Calculated properties

At the r²SCAN+D4 level, Li4CdN2 (C2/m) (+2.4% biaxial strain in the (0001) plane) shows a volume of 11.4 Å³/atom. According to PBEsol, Cu2 Ta1 (Fd-3m, No. 227) ((110) plane strained biaxially by -0.8%) has a volume of 13.2 Å³/atom. According to r²SCAN+D4, B1 Te1 (P-3m1, No. 164) has a volume of 21.3 Å³/atom. At the r2SCAN level, ordered Zn0.2Cd0.8S0.8Se0.2 (P1, No. 1) shows a volume of 24.8 Å³/atom. According to LDA, ordered Ba0.5Sr0.5CuSF (P4mm, No. 99) has a volume of 16.7 Å³/atom. According to PBEsol, Pd2 Ta5 V1 (P-4m2, No. 115) has a volume of 16.4 Å³/atom. According to HSE06, Mg3Pb3Se5Te (P3m1) has a volume of 33.0 Å³/atom. At the r2SCAN level, silver orthovanadate (I-42m, No. 121) shows a volume of 15.2 Å³/atom. Experiment gives Ag3VO4 (C2/c) a volume of 14.58 Å³/atom (100 K, diffraction). According to r²SCAN-L, Pb3CdSe4 (P4/mmm) (+1% biaxial strain in the (100) plane) has a volume of 28.6 Å³/atom. According to r2SCAN, Ba1 Fe1 La2 O6 (R-3, No. 148) has a volume of 15.0 Å³/atom. At the PBEsol level, LaCoGa5 (P4/mmm) shows a volume of 18.1 Å³/atom. At the r2SCAN level, W2Co3PtNi2 (Pmm2) shows a volume of 12.1 Å³/atom. According to r2SCAN, Au3 Mg4 (I4/mmm, No. 139) has a volume of 17.9 Å³/atom. According to rSCAN, Cl6 Sn1 Ti1 (Fm-3m, No. 225) has a volume of 33.8 Å³/atom. At the MACE-MPA-0+D3(BJ) (machine-learned potential) level, Fe1 O6 Sr2 Y1 (Fm-3m, No. 225) shows a volume of 13.3 Å³/atom. At the MACE-MPA-0 (machine-learned potential) level, Fe1 Mn2 Pd2 Pt1 (P4mm, No. 99) (ε_[110] = -1.5%, uniaxial) (remark: not the ground state) shows a volume of 14.7 Å³/atom. At the rev-vdW-DF2 level, Hf1 S1 Se1 (C2/m, No. 12) shows a volume of 23.5 Å³/atom. According to PBEsol, Bi1 La6 O6 Sb1 (Cm, No. 8) has a volume of 21.7 Å³/atom. According to PBEsol, AgInAl2O4 (P-6m2) has a volume of 11.4 Å³/atom. According to MACE-MPA-0 (machine-learned potential), Ca1 F6 In1 (Fm-3m, No. 225) ((001) plane strained biaxially by -1.5%) has a volume of 21.5 Å³/atom. According to LDA, xenon (Fm-3m, No. 225) has a volume of 49.3 Å³/atom. According to rVV10, Co1 Mn2 O4 S2 (Cm, No. 8) (ε_[010] = +0.8%, uniaxial) has a volume of 13.1 Å³/atom. According to MS-PBEl, Ag2AuSb4 (C2/m) has a volume of 24.4 Å³/atom. According to LAK, Co3 Cr1 (Pm-3m, No. 221) has a volume of 10.7 Å³/atom. At the PBEsol level, O3 Pb1 V1 (P21/m, No. 11) (treated as non-magnetic) shows a volume of 14.4 Å³/atom. When O3 Pb1 V1 (P4mm) is measured, the volume is 13.45 Å³/atom (90 K, diffraction). At the PBEsol level, Ag2 Au1 Ga4 Sr1 (I4/mmm, No. 139) (ε_[001] = +1.2%, uniaxial) shows a volume of 20.4 Å³/atom. According to PET-OMat-S (machine-learned potential), As1 Ce2 Cl2 I1 (P4mm, No. 99) (ε_[001] = +2%, uniaxial) has a volume of 27.1 Å³/atom. At the rVV10 level, C12H12N2Te2 (P-1, No. 2) shows a volume of 11.3 Å³/atom. In experiments on it, the volume is 11.63 Å³/atom (93 K, diffraction). At the r²SCAN+rVV10 level, Br2 I2 O3 W2 (P1, No. 1) shows a volume of 24.5 Å³/atom. According to LDA, C2H5NO2 (P1, No. 1) (pressure: 4 GPa) has a volume of 6.2 Å³/atom. Experimentally, C2H5NO2 (P1) at ambient pressure has a volume of 7.79 Å³/atom (290 K, diffraction). According to MACE-MPA-0 (machine-learned potential), Ta5Nb5Mn2 (Pmm2) (Pmm2 order with 52% unlike pairs) has a volume of 17.0 Å³/atom. At the r2SCAN level, Cs2 F6 Sb1 (Fm-3m, No. 225) shows a volume of 21.7 Å³/atom.